Simulation summary

## Ag2Cu2Al in Imm2, -3% uniaxial strain along [100]
AM05 results
calculated band gap: 0.00 eV

## HfNb3O8 (hafnium niobium oxide) in R-3m, +2% biaxial strain in the (0001) plane
HSE06 results
calculated band gap: 0.00 eV

## AuMnO2 (gold manganese oxide) in R-3m
r²SCAN results
density of states within about 0.2 eV of the Fermi level: 0.427 states/eV per atom
mean Fermi velocity: 2.430 10⁵ m/s
spin polarisation near the Fermi level: 100 %
largest spin moment on one atom: 3.889 μB

## Hf3AuN (hafnium gold nitride) in Pm-3m, +1% biaxial strain in the (110) plane
OFR2 results
density of states within about 0.2 eV of the Fermi level: 0.528 states/eV per atom
energy relative to the unstrained cell: 2.861 meV/atom
mean in-plane stress, positive in tension: 2.992 GPa

## Ga5N2PAs2 in R3m
GGA-PBEsol results
volume: 17.4 Å³/atom

## B6As5Sb in Cm, on the lattice of B6P5Sb
GGA-PBEsol results
mean distance to the nearest neighbour: 1.986 Å
mean distance from the As site to its 4 nearest neighbours: 1.993 Å

## intermetallic TaMn4Al3 in P4/mmm
r²SCAN results
remark: doubtful: the run may have ended in a false, metastable or unconverged electronic or spin state
energy of formation: -0.21 eV/atom

## NiMn4C2As in P-6m2, +1.6% biaxial strain in the (11-20) plane
mBEEF results
density of states within about 0.2 eV of the Fermi level: 0.568 states/eV per atom
spin polarisation near the Fermi level: -43.46 %
largest spin moment on one atom: 2.711 μB

## Li2CuTaSe2S2 in Fmm2
PET-MAD-S 1.6 (machine-learned potential) results
shear modulus (Hill average): 15.75 GPa
Young's modulus (Hill average): 41.86 GPa
Poisson's ratio (Hill average): 0.329
longitudinal speed of sound in a polycrystal: 3.693 km/s
transverse speed of sound in a polycrystal: 1.865 km/s
elastic Debye temperature: 222.1 K

## Al3InBSb5 in R3m
PET-MAD-S 1.6 (machine-learned potential) results
lowest optical phonon at the zone centre (negative if imaginary): 29.23 cm⁻¹

## La2Au3Al4Ge in P-4m2, -1% uniaxial strain along [100]
vdW-DF-cx results
density of states within about 0.2 eV of the Fermi level: 0.386 states/eV per atom

## intermetallic RuCo2NiAl2 in P3m1, at 5 GPa
r²SCAN results
calculated band gap: 0.00 eV

## PuRh2Si2 in I4/mmm, +1% biaxial strain in the (100) plane
HSE06 results
remark: not the ground state
density of states within about 0.2 eV of the Fermi level: 0.298 states/eV per atom
spin polarisation near the Fermi level: 0.18 %
largest spin moment on one atom: 4.872 μB

## MoN in P63/mmc, +2.4% uniaxial strain along [1-100], other dimensions held
PET-OMat-S (machine-learned potential) results
energy relative to the unstrained cell: 10.02 meV/atom
uniaxial stress, positive in tension: 12.98 GPa

## intermetallic SrHgSn2 in Cmcm
r²SCAN results
energy of formation: -0.39 eV/atom

## Ag2PdO2 in Immm
LDA results
remark: without LO-TO splitting
top optical phonon: 499 cm-1

## caesium hexafluorosilicate in Fm-3m
HSE06 results
volume: 20.3 Å³/atom
lab value: volume = 19.52 Å³/atom (diffraction)

## iron monoboride in P-6m2, +0.75% uniaxial strain along [1-100]
r2SCAN+rVV10 results
density of states within about 0.2 eV of the Fermi level: 0.405 states/eV per atom
mean Fermi velocity: 3.929 10⁵ m/s
energy relative to the unstrained cell: 0.563 meV/atom
uniaxial stress, positive in tension: 3.029 GPa

## intermetallic MgIrNiGa in F-43m
r²SCAN results
volume: 13.4 Å³/atom

## intermetallic Y3Ru2Zn4 in C2/m, +1% biaxial strain in the (001) plane
r²SCAN results
longest distance from Y to its first shell of neighbours: 3.819 Å
strain normal to the (001) plane: -1.046 %

## C9H4ClN3S2 in P21/c
r2SCAN+rVV10 results
remark: doubtful: it includes the strain energy of another functional's geometry
energy of formation: 0.06 eV/atom

## MgCu2SiTe4 in I-42m
PET-OMat-S+D3(BJ) (machine-learned potential) results
lowest optical phonon at the zone centre (negative if imaginary): 37.93 cm⁻¹

## Cu2C2N2SeS in P3m1
GGA-PBEsol results
onset of strong absorption (10 per μm): 3.052 eV
reflectance at 589 nm: 20.38 %
refractive index at 589 nm: 2.646
extinction coefficient at 589 nm: 0.019
refractive index at 193 nm: 1.967
extinction coefficient at 193 nm: 0.756

## intermetallic TiRuRhTl in F-43m
HSE06 results
calculated band gap: 0.00 eV

## PdPb in Pnma
AM05 results
reflectance at 589 nm: 63.70 %
refractive index at 589 nm: 2.440
extinction coefficient at 589 nm: 3.879
refractive index at 193 nm: 1.048
extinction coefficient at 193 nm: 1.877

## HfZr2S5Te in P1, -2% biaxial strain in the (001) plane
r2SCAN+D3(BJ) results
remark: doubtful
mean electron mass: 0.52 m_e

## indium monoselenide in C2/m, +1% uniaxial strain along [100]
rVV10 results
remark: doubtful: it relaxed to a cell whose proportions differ from the given one's by over 8%
calculated band gap: 0.48 eV
lab value: unstrained InSe (R3m): band gap = 1.35 eV (at an unstated temperature, from exciton peaks in transmission)

## Sc2Ni4AlSi3 (scandium nickel aluminum silicide) in P-4m2
PET-OMat-S (machine-learned potential) results
elastic constant C44: 65.33 GPa
Poisson's ratio (Hill average): 0.335
longitudinal speed of sound in a polycrystal: 6.367 km/s
transverse speed of sound in a polycrystal: 3.174 km/s
elastic Debye temperature: 438.5 K

## 21R-silicon carbide in R3m, +6.75% shear strain between [1-100] and [0001]
r²SCAN results
hole mass (harmonic mean over directions): 0.553 m_e
energy relative to the unstrained cell: 25.91 meV/atom
shear stress: 11.87 GPa
lab value: unstrained SiC (6H, P63mc): hole mass = 1 m_e (single overall value)

## Sc4O in Cmce, +2.4% shear strain between [001] and [010]
MACE-MPA-0 (machine-learned potential) results
energy relative to the unstrained cell: 1.552 meV/atom
shear stress: 1.067 GPa

## CdIrF6 (cadmium iridium fluoride) in R-3
SevenNet-0 (machine-learned potential) results
lowest optical phonon at the zone centre (negative if imaginary): 98.14 cm⁻¹

## TiPt2S2Se4 in P-3m1, +2% biaxial strain in the (0001) plane
r2SCAN+D3(BJ) results
calculated band gap: 0.00 eV